Computed values

* monoclinic TaTi2Se6 (C2/m): rVV10 V/N 22.7 Å³ per atom
* orthorhombic IrCu3Al8 (C222), +1.5% (010) biaxial strain: PET-OMAD-S (machine-learned potential) V/N 15.0 Å³ per atom
* orthorhombic HfNb3O8 (Pmmm), -0.8% (001) biaxial strain: r²SCAN V/N 11.8 Å³ per atom
* PbBr2 (P42/mnm): DFT-LDA V/N 35.7 Å³ per atom [observed: PbBr2 (Pnma): volume = 30.32 Å³/atom (diffraction)]
* orthorhombic Y3NbO7 (Cmmm), under an applied pressure of 5 GPa: PET-MAD-S 1.6 (machine-learned potential) V/N 13.0 Å³ per atom
* tetragonal RuNi (P4/mmm): SevenNet-l3i5 (machine-learned potential) V/N 12.3 Å³ per atom
* hexagonal Ca2AsH (P-6m2), under an applied pressure of 6 GPa: GGA-PBEsol V/N 24.3 Å³ per atom
* cubic Sr2FeI6 (Fm-3m): PET-OMat-S (machine-learned potential) V/N 35.6 Å³ per atom
* Ni4ZnO5 (Immm), +1% biaxial strain in the (001) plane: GGA-PBE V/N 9.7 Å³ per atom
* tetragonal Fe2CoPd5 (P4/mmm): EAM (force field) V/N 13.7 Å³ per atom
* orthorhombic LuAlTiO5 (Amm2), under an applied pressure of 6 GPa: GGA-PBEsol V/N 11.7 Å³ per atom
* Ba2TiSnO6 (Pmm2), +1% uniaxial strain along [001]: rigid-ion Morse (force field) (remark: doubtful) V/N 13.5 Å³ per atom
* monoclinic Sn2GeSi5 (Cm), uniaxial strain ε = +2.4% along [001]: GGA-PBEsol V/N 23.8 Å³ per atom
* rhombohedral GaAlP2 (R3m), -2.4% (0001) biaxial strain: DFT-LDA V/N 19.2 Å³ per atom
* tetragonal Zn3S2Te (I-4m2), -4.5% (001) biaxial strain: r²SCAN V/N 21.4 Å³ per atom
* tetragonal InGa2YN4 (P-42m): GGA-PBEsol V/N 13.8 Å³ per atom
* orthorhombic Zr3TiO8 (Pmm2): rigid-ion Morse (force field) V/N 11.3 Å³ per atom
* rhombohedral AgLiNb2O6 (R3): WC V/N 11.6 Å³ per atom
* cubic SrZrO3 (Pm-3m): MACE-MPA-0+D3(BJ) (machine-learned potential) V/N 14.5 Å³ per atom [observed: SrZrO3 (Pnma): volume = 13.79 Å³/atom (diffraction)]
* cubic BaTiO3 (Pm-3m), +2.4% (001) biaxial strain: rigid-ion Morse (force field) V/N 13.1 Å³ per atom [observed: unstrained BaTiO3 (Pm-3m): volume = 13.14 Å³/atom (298 K, diffraction)]
* orthorhombic Sn2MnO4 (Fmmm): CHGNet 0.3.0 (machine-learned potential) (remark: doubtful: it relaxed to a cell whose proportions differ from the given one's by over 8%) V/N 13.1 Å³ per atom
* hexagonal WReTe4 (P-6m2): rev-vdW-DF2 V/N 25.7 Å³ per atom
* orthorhombic Mo3VS2Te6 (Pmm2), +3% (010) biaxial strain: DFT-LDA V/N 23.4 Å³ per atom
* rhombohedral Ce2SrPbO6 (R3): GGA-PBEsol V/N 16.1 Å³ per atom
* orthorhombic CuBiSeCl2 (Cmcm): MACE-MPA-0+D3(BJ) (machine-learned potential) V/N 22.8 Å³ per atom
* tetragonal Hf3CN2 (I4/mmm): MACE-MPA-0 (machine-learned potential) V/N 11.8 Å³ per atom
* cubic HfO2 (Fm-3m): GGA-PBE V/N 11.0 Å³ per atom [observed: volume = 11.15 Å³/atom (diffraction)]
* ThSbTe (P4/nmm): GGA-PBEsol V/N 28.9 Å³ per atom
* orthorhombic HfZr2GeO8 (Amm2), under an applied pressure of 1.5 GPa: GGA-PBEsol V/N 10.8 Å³ per atom
* monoclinic TaNbN2 (Pm): GGA-PBE V/N 10.9 Å³ per atom
* Sr6Ru2ZnO12 (C2/m): PET-OMAD-S+D3(BJ) (machine-learned potential) V/N 13.2 Å³ per atom
* rhombohedral Li2TaNbO6 (R-3): DFT-LDA V/N 10.3 Å³ per atom